Computed values

1. VCrCN in R3m, at 5 GPa: CHGNet 0.3.0 (machine-learned potential) volume 8.6 Å3/atom
2. rhombohedral NaInO2 (sodium indate) in R-3m, rhombohedral, +2% uniaxial strain along [11-20]: DFT-PBEsol volume 12.6 Å3/atom
3. tetragonal ordered Cd0.25Hg0.75Br2 in P-42m, tetragonal, -1% biaxial strain in the (001) plane: PBE+D3(BJ) volume 33.1 Å3/atom
4. cubic Bi1 F6 K2 Rb1 in Fm-3m, cubic: DFT-r2SCAN volume 22.9 Å3/atom
5. tetragonal O9 Ru1 Sr3 Zr2 in P4/mmm, tetragonal: DFT-PBEsol volume 13.4 Å3/atom
6. monoclinic ordered Si0.5Ge0.5O2 in P2_1, monoclinic: rSCAN volume 15.3 Å3/atom
7. tetragonal Ca1 O6 Pb1 Ti2 in P4/mmm, tetragonal: PET-OMat-S (machine-learned potential) volume 12.1 Å3/atom
8. hexagonal Co3 Ge2 Hf3 Si1 in P-6, hexagonal: DFT-PBEsol volume 14.5 Å3/atom
9. Zr4CN3 in Pm-3m, -1.2% biaxial strain in the (001) plane: DFT-PBEsol volume 11.8 Å3/atom
10. monoclinic O12 Pb1 V7 in C2/m, monoclinic: PBE+U volume 11.1 Å3/atom
11. monoclinic Cu2 O2 Pb1 in C2/c, monoclinic: DFT-PBE volume 15.8 Å3/atom; vs measured: volume 15.08 Å³/atom (diffraction)
12. orthorhombic ordered Mg0.5Zn0.5O in Pmn2_1, orthorhombic, -2.4% uniaxial strain along [001]: DFT-PBEsol volume 11.8 Å3/atom